Rb2ZnCl4 (Pnma): theory against experiment

Volume
- calculated, DFT (r2SCAN): 30.66 Å³/atom
- calculated, r2SCAN+rVV10: 29.26 Å³/atom
- expt.: 29.95 Å³/atom (diffraction)
- expt.: 30.21 Å³/atom (diffraction)
- expt.: 30.66 Å³/atom (diffraction)